rhombohedral AuAgNi2In (R3m, no. 160); r²SCAN; density 11.36 g/cm³; mean distance to the nearest neighbour 2.638 Å; lattice constant a 2.916 Å; lattice constant c 31.99 Å; mean distance from the Ni site to its 12 nearest neighbours 2.780 Å
rhombohedral MoSi4C5 (R3m, no. 160); MACE-MPA-0 (machine-learned potential); formation energy -0.11 eV/atom
tetragonal MnFe5Ga4 (P4/mmm, no. 123), +3.38% shear strain between [100] and [001]; GGA-PBEsol (remark: doubtful); longest distance from Fe to its first shell of neighbours 2.933 Å
tetragonal Mg2Zr2PdAuIn2 (P-4m2, no. 115); WC; calculated band gap 0.00 eV
trigonal In2AlN3 (P3m1, no. 156); GGA-PBEsol; hole mass (harmonic mean over directions) 0.221 m_e
tetragonal Sc2Hf5ZrN8 (I4/mmm, no. 139), at 2 GPa; PET-OMat-S (machine-learned potential); volume 11.6 Å³/atom
thortveitite-type Mg2As2O7 (C2/m, no. 12), +2% uniaxial strain along [010]; r²SCAN; lattice constant a 6.495 Å; lattice constant b 8.708 Å; lattice constant c 4.749 Å; density 3.944 g/cm³; mean distance to the nearest neighbour 1.756 Å; shortest distance from O to its first shell of neighbours 1.683 Å [measured: Mg2As2O7 (C2/m): a = 6.567, b = 8.524, c = 4.739 Å (X-ray diffraction, on the paper's own axes); unstrained Mg2As2O7 (thortveitite type, C2/m): density 4.004 g/cm³ (X-ray density)]
tetragonal AsGaO2S (P4mm, no. 99); MACE-MPA-0 (machine-learned potential); lowest optical phonon at the zone centre (negative if imaginary) -194.1 cm⁻¹
YRuAu (Imma); SCAN; density of states within about 0.2 eV of the Fermi level 0.708 states/eV per atom
GeSi4C (Imm2); PET-OMat-S (machine-learned potential); volume 17.1 Å³/atom
orthorhombic ScPt2Pb (Cmcm, no. 63); HSE; calculated band gap 0.00 eV
orthorhombic BeCd3TeS3 (Amm2, no. 38); GGA-PBEsol; hole mass (harmonic mean over directions) 0.280 m_e; shear modulus (Hill average) 21.05 GPa; Young's modulus (Hill average) 56.59 GPa; median energy of the optical transitions 5.212 eV; Poisson's ratio (Hill average) 0.344
cubic HI (Fm-3m, no. 225), at 1.5 GPa; r2SCAN-L; reflectance at 589 nm 72.67 %; refractive index at 589 nm 3.479; extinction coefficient at 589 nm 5.555; refractive index at 193 nm 2.391; extinction coefficient at 193 nm 0.219
monoclinic Hg3Zn3Se4Te2 (Cm, no. 8), +1.6% biaxial strain in the (100) plane, other dimensions held; HSE; calculated band gap 0.67 eV
hexagonal MnNi5 (P-62m, no. 189), -2.25% biaxial strain in the (0001) plane, other dimensions held; MEAM (force field); energy relative to the unstrained cell 17.41 meV/atom; mean in-plane stress, positive in tension -11.81 GPa
rhombohedral GaAl6Sb4As3 (R3m, no. 160), +3% biaxial strain in the (0001) plane, other dimensions held; HSE; calculated smallest direct gap 0.779 eV; energy relative to the unstrained cell 21.62 meV/atom; mean in-plane stress, positive in tension 4.061 GPa
monoclinic BaLaNiSbO6 (Cm, no. 8), at 2 GPa; GGA-PBEsol; largest spin moment on one atom 1.540 μB
rhombohedral Ti4CrC2N3 (R3m, no. 160); r²SCAN; magnetic moment 0.21 μB/atom
monoclinic Cd4HgS4Te (Cm, no. 8); HSE; formation energy -0.61 eV/atom
monoclinic Ge2Sn3C3 (Pm, no. 6), +1.5% uniaxial strain along [100], other dimensions held; HSE; density of states within about 0.2 eV of the Fermi level 0.024 states/eV per atom
monoclinic C3HClS3 (P21/c, no. 14); GW (G0W0@HSE06); calculated smallest direct gap 4.293 eV
Mo5Ni4 (I4/mmm); r²SCAN; density of states within about 0.2 eV of the Fermi level 0.839 states/eV per atom
CaPdCuGa2 (I-4m2), at 2.5 GPa; BLYP; density of states within about 0.2 eV of the Fermi level 0.484 states/eV per atom
C9H5F3MoO3 (P1), at 4 GPa; r2SCAN+D3(BJ); longest distance from H to its first shell of neighbours 1.074 Å; change in volume -16.07 %